Compound; Symmetry; Case; Functional; Result; experiment
Ti2NiZn5; I4/mmm; -; r2SCAN-L; calculated E_gap 0.0 eV; -
ZrTa3C4; Pm-3m; -; hybrid DFT (HSE06); E_form -0.8 eV atom⁻¹; -
B11 TiAu; P4/nmm; +2% biaxial strain in the (001) plane; DFT-LDA; mean atomic volume 16 Å³ per atom; unstrained TiAu (Pm-3m): volume = 17.23 Å³/atom (diffraction)
Sc2In3YN6; P3m1; -; N12; compression modulus 186 GPa; -